We ran TPSS on the neutral aluminum self-interstitial in Al₅InSb₆ in C222, no. 21 (relative to the pure elements, supercell of 24 atoms) (remark: doubtful: it includes the strain energy of another functional's geometry) and found that its energy of formation is 2.4 eV.

We ran DFT (LDA) on a sheet of BiSbTe3 in R3m (3 layers) (remark: doubtful) and found that its EA is 4.7 eV.

We ran DFT-PBEsol on ordered Hf₂.₅Zr₀.₅N₄ in I4̄, no. 82 and found that its volume per atom is 15 Å³ per atom.

When a neutral ruthenium vacancy in ruthenium(III) bromide (RuBr₃) in P6₃/mcm, no. 193 (+1.2% biaxial strain in the (0001) plane, 24-atom supercell) is calculated with rev-vdW-DF2 (remark: doubtful), the D(E) averaged from about 0.4 eV below to about 0.4 eV above EF is 0.862 states/eV per atom.

When a neutral As interstitial in NaMgAs in P4/nmm (48-atom cell, from the pure elements) is calculated with MACE-MPA-0 (machine-learned potential), the energy of formation is 1.5 eV.

When a substitutional nitrogen impurity at the oxygen site (next to 3 Mg and 3 Zn) in ZnMg₂O₃ in P3̄m1, no. 164 (in-plane biaxial strain of +3%, (0001) orientation (pseudocubic {111}), 1-in-12 substitution) is calculated with DFT (LDA) (remark: doubtful: it includes the strain energy of another functional's geometry), the ΔE_sub is 4.9 eV.

We ran HSE06@PBE on a sheet of W2SSe3 in C2/m (1 layer) (remark: doubtful) and found that its ionization energy is 5.3 eV.

When LaCrGe3 (P63/mmc) is measured, the ordered moment is 1.22 μB (hexagonal BaNiO3-type, for Cr, neutron diffraction). We ran optB88-vdW on LaCrGe3 in P63/mmc and found that its D(E) averaged from about 0.4 eV below to about 0.4 eV above EF is 0.397 states/eV per atom, its spin polarisation in the vicinity of the Fermi level is -20.31 % and its highest spin moment of any atom is 1.361 Bohr magnetons.